PET-OMat-S (machine-learned potential) run on CrHfSb2 (P-3m1), ε_biax = +1% in the (0001) plane finished: volume per atom = 23 Å³/atom
PET-MAD-S 1.6 (machine-learned potential) run on BaAg2As2 (I4/mmm), +4.5% uniaxial strain along [100] finished: volume per atom = 24 Å³/atom; vs experiment: unstrained BaAg2As2 (I4/mmm): volume = 23.02 Å³/atom (295 K, diffraction)
LDA run on ordered Sn0.3Si0.7 (R3m), ε_biax = -0.75% in the (0001) plane finished: volume per atom = 23 Å³/atom
r²SCAN+D3(BJ) run on WSSe (P-6m2), ε_biax = +2.4% in the (0001) plane finished: volume per atom = 20 Å³/atom
MACE-MPA-0 (machine-learned potential) run on Sn2Hg4S5Te (P3m1) finished: volume per atom = 24 Å³/atom
PBEsol run on InCuO (Cmme) (remark: doubtful) finished: volume per atom = 17 Å³/atom
PET-OMat-S (machine-learned potential) run on SnIn2PdAu4 (Pmm2) finished: volume per atom = 21 Å³/atom
PBE+D3(BJ) run on Mg2AsCl (P3m1), ε_biax = -1.2% in the (0001) plane finished: volume per atom = 22 Å³/atom
PBE run on cadmoselite (CdSe), -1% axial strain in the [0001] direction finished: volume per atom = 30 Å³/atom; vs experiment: unstrained CdSe (P63mc): volume = 28.05 Å³/atom (diffraction)
MACE-MPA-0 (machine-learned potential) run on ordered Sc0.8Al0.2N (R-3m) finished: volume per atom = 11 Å³/atom
PBEsol run on MnNaF3 (Pm-3m) (remark: not the ground state) finished: volume per atom = 14 Å³/atom; vs experiment: MnNaF3 (Pnma): volume = 12.76 Å³/atom (diffraction)
PET-OMAD-S (machine-learned potential) run on Nb4Ta2AsP5 (Imm2), ε_biax = -0.75% in the (001) plane finished: volume per atom = 16 Å³/atom